Simulation summary

1. Mg2CdS3 (space group #36): HSE calculated bandgap 3.70 eV
2. orthorhombic TaNi3: r2SCAN+rVV10 magnetic moment per atom 0.00 Bohr magnetons per atom
3. cassiterite (tin dioxide), Ta-for-Sn substitution: a hydrogen-like model (on r2SCAN's band mass) (remark: a hydrogen-like estimate) HSE06 trap depth of the deepest defect level, relative to the nearest band edge 0.02 eV, tantalum donor binding energy below the conduction band edge with the HSE06 hybrid functional 0.02 eV
4. bixbyite In2O3 (space group Ia-3), V on In's site: the study of a defect (r2SCAN, against HSE06's band edges, with one trapped carrier's self-interaction removed) ΔE_f of the defect at midgap under optimal growth conditions for its formation -1.56 eV
5. MnPtAsO6 (space group P-31c): HSE calculated smallest direct gap 1.65 eV
6. MgCdS2 (space group #166): r2SCAN+rVV10 theoretical density 4.43 g/cm3, E_coh per atom 3.53 eV atom⁻¹
7. cobalt distannide (space group #12): r²SCAN E_form 0.08 eV atom⁻¹
8. AuAlO2 (space group R-3m), (01-15) surface: r²SCAN surface energy γ 1.30 J m-2
9. Ca2GdO3 (space group #164): r2SCAN+rVV10 bulk modulus 133 GPa
10. Sr5Ge2N6 (space group #19): r²SCAN magnetic moment per atom 0.00 Bohr magnetons per atom
11. LaIrSi (space group #198): r²SCAN E_form -1.10 eV atom⁻¹
12. CaGdZn4 (space group #44): r²SCAN magnetic moment per atom 0.00 Bohr magnetons per atom
13. BaPd5Si12 (space group #12): r²SCAN magnetic moment per atom 0.00 Bohr magnetons per atom
14. TlMgCl3 (space group Pnma): r2SCAN+U, scaled to measurement Mn²⁺ emission energy (r2SCAN+U) 2.10 eV
15. Al2Te4O11 (space group #4), spin polarisation off: r2SCANh E_form -1.72 eV atom⁻¹
16. RuGe63 (space group P-43m): r²SCAN bulk modulus 72 GPa
17. Fe2Co3 (space group #139), double counting: fixed, kelvin: 600: r2SCAN+DMFT at 600 K with a fixed double counting, paramagnetic calculated paramagnetic-phase band gap from dynamical mean-field theory 0.0 eV, largest dynamically screened local magnetic moment along a single axis in the paramagnetic phase (DMFT) 2.30 Bohr magnetons, largest unscreened (instantaneous) local moment along one axis within DMFT 2.61 Bohr magnetons
18. Li2MnN2 (space group #164): r²SCAN theoretical density 3.91 g/cm3, energy relative to the most stable decomposition products -6 meV/atom
19. Ag8Zn15Al8SnO32 (space group #82): r2SCANh cell volume per atom 12.2 Å³ per atom
20. Li3FeHP2O8 (space group #2): r2SCAN+U theoretical density 3.13 g/cm3, energy relative to the most stable decomposition products 30 meV/atom
21. Li2BaSnSe4 (space group #40): HSE06+D3 calculated bandgap 2.81 eV [observed: Li2BaSnSe4 (I-42m): band gap = 2.18 eV (powder)]
22. La2InSi2 (space group #127): r2SCAN+rVV10 magnetic moment per atom 0.00 Bohr magnetons per atom
23. CuAlSnSe4 (space group #82): HSE calculated smallest direct gap 1.59 eV, calculated E_g (with SOC) 1.51 eV [observed: CuAlSnSe4 (tetragonal): band gap = 1.9 eV]
24. NbZn5 (space group P4/mmm): r²SCAN E_form -0.09 eV atom⁻¹